DFT results

PBE gives GaInO3 [R-3] a mh* (harmonic average over directions) of 1.814 mₑ.
LDA gives rock-salt VC [Fm-3m] a density of states N(E) averaged over approximately EF ± 0.2 eV of 0.547 states/eV per atom and a mean carrier speed at the Fermi energy of 4.786 10⁵ m/s.
HSE06 gives CuO2Tl [R-3m] a theoretical band gap Eg of 0.00 eV.
Measurements on unstrained Li6TeO6 (R-3) find a volume of 9.70 Å³/atom (diffraction). PBE predicts that lithium orthotellurate (Li6TeO6) [R-3] (biaxially strained by +3.6% in the (0001) plane) has a mean atomic volume of 10.6 Å^3/atom.
PBEsol gives ordered Mg0.75Cd0.25O [Pm-3m] a cell length a of 4.395 Å, a mass density of 4.875 g cm⁻³, a mean nearest-neighbour distance of 2.198 Å, a minimum first-shell distance around Mg of 2.198 Å and a longest Mg–neighbour distance in the first coordination sphere of 2.198 Å.
PBE predicts that CaCo6As4 [P-6m2] has a net spin moment of 0.04 μB per atom.
PET-OMat-S (machine-learned potential) gives NaZnVO4 [Cmcm] a mean atomic volume of 12.6 Å^3/atom.
PET-MAD-S 1.6+D3(BJ) (machine-learned potential) predicts that ordered Bi2S1.5Te1.5 [R3m] (-1% strain applied along the [1-100] axis) has an energy relative to the unstrained structure of 0.545 meV atom⁻¹ and an axial stress under uniaxial loading (tensile positive) of -0.577 GPa.
WC gives Al2Ir [P4/mmm] (remark: doubtful: it includes the strain energy of another functional's geometry) a formation energy of -0.64 eV atom⁻¹.
PW91 gives Co2Fe3Ni7 [P-4m2] (biaxially strained by -1.2% in the (001) plane) a density of states N(E) averaged over approximately EF ± 0.4 eV of 0.742 states/eV per atom, a spin polarization around the Fermi energy of -54.20 % and a maximum site-projected spin moment of 2.848 μB.
PBE+D3(BJ) gives rock-salt potassium bromide (at 4 GPa) a mh* (harmonic average over directions) of 1.048 mₑ.
Experimentally, LaS (Fm-3m) has a bulk modulus of 83 GPa (fcc). SevenNet-l3i5 (machine-learned potential) gives rock-salt lanthanum monosulfide [Fm-3m] an incompressibility of 83 GPa.